Within r²SCAN+D3(BJ), orthorhombic SiP2 (space group Pbam) (+3% shear strain between [010] and [001]) is found to have a mean distance to the nearest neighbour of 2.240 Å, a shortest distance from P to its first shell of neighbours of 2.232 Å and a longest distance from P to its first shell of neighbours of 2.327 Å.

Experimentally, unstrained Ag3Sb (Pmm2) has a volume of 18.93 Å³/atom (diffraction). Within PBE, Ag3Sb (space group Pmm2) (-1% biaxial strain in the (100) plane) is found to have a volume of 20.0 Å³/atom.

As measured, VN (Fm-3m) has a Debye temperature of 420 K (calorimetric). As measured, VN (Fm-3m) has a Poisson's ratio of 0.256 (film, VRH average of measured elastic constants). As measured, VN (cubic, Fm-3m) has a C44 of 138 GPa (epitaxial single-crystal film on MgO(001), 1.2 um thick, SAW velocity directional variation). delta-VN was studied in PW91, where its elastic constant C44 equals 128.3 GPa, its Poisson's ratio (Hill average) equals 0.284, its longitudinal speed of sound in a polycrystal equals 9.331 km/s, its transverse speed of sound in a polycrystal equals 5.128 km/s and its elastic Debye temperature equals 824.9 K.

Cs3AgS (space group P63/mmc) was studied in SevenNet-l3i5 (machine-learned potential) (remark: doubtful: it relaxed to a cell whose proportions differ from the given one's by over 8%), where its lowest optical phonon at the zone centre (negative if imaginary) equals -36.67 cm⁻¹.

YLuTa2O8 (space group C2) was studied in MACE-MPA-0 (machine-learned potential), where its bulk modulus equals 158 GPa.

In experiments on MnCO3 (R-3c), the ordered moment is 5 μB (calcite, for Mn). rhodochrosite (MnCO3) was studied in PBEsol, where its largest spin moment on one atom equals 4.504 μB.

Within PBEsol, monoclinic ordered Ga0.5Al0.5P0.75As0.25 (space group Pm) (+1.2% biaxial strain in the (100) plane) is found to have a volume of 21.3 Å³/atom.

Sc2InGaO6 (space group R3) (+1.5% shear strain between [0001] and [11-20]) was studied in LDA, where its mean electron effective mass equals 0.48 m_e.